Calculated properties

Zn2P2Se6 (R-3) was studied in HSEsol, where its calculated smallest direct gap equals 2.51 eV, its density equals 4.79 g cm⁻³ and its energy relative to the most stable decomposition products equals -17 meV per atom.
YMgTl (P63mc) was studied in DFT-r2SCAN, where its shear modulus G equals 43 GPa and its E equals 102 GPa.
Within DFT-r2SCAN, SrSn$_3$ (R-3m) is found to have a density of 6.20 g cm⁻³, an energy relative to the most stable decomposition products of 63 meV per atom, a cohesive energy (E$_{coh}$) of 3.28 eV per atom and a DOS at E$_F$ of 0.41 per eV per atom.
CaNbF6 (Fm-3m) was studied in DFT-r2SCAN, where its mean atomic volume equals 19 Å3/atom.
Within r2SCANh, SrAcCuH6 (Cm) is found to have a mean atomic volume of 12 Å3/atom.
Bi$_2$CdS$_4$ (C2/m) was studied in DD-r2SCANH with spin-orbit coupling, where its calculated VBM–CBM gap equals 1.6 eV.
Within DFT-PBE, KCaH$_3$ (Pnma) is found to have a magnetic moment of 0.0 μ_B/atom.
Within DFT-r2SCAN, IrSn$_2$ (Fm-3m) (NM calculation) is found to have an E$_{form}$ of -0.3 eV per atom.
Ba3Ho4O9 (R32) was studied in DFT-PBEsol, where its mean atomic volume equals 16 Å3/atom. Measurements on Ba3Ho4O9 (R3) find a volume of 16.86 Å³/atom (diffraction).
Within r2SCAN+U, LiVMoF$_6$ (R3) is found to have an E$_{form}$ of -2.9 eV per atom.
mercury tungstate (HgWO$_4$) (I4$_1$/amd) was studied in DFT-r2SCAN, where its magnetic moment equals 0.0 μ_B/atom.
Nb$_2$Co$_3$Be$_{12}$Ga$_2$ (R-3m) was studied in DFT-r2SCAN, where its mean atomic volume equals 10 Å3/atom.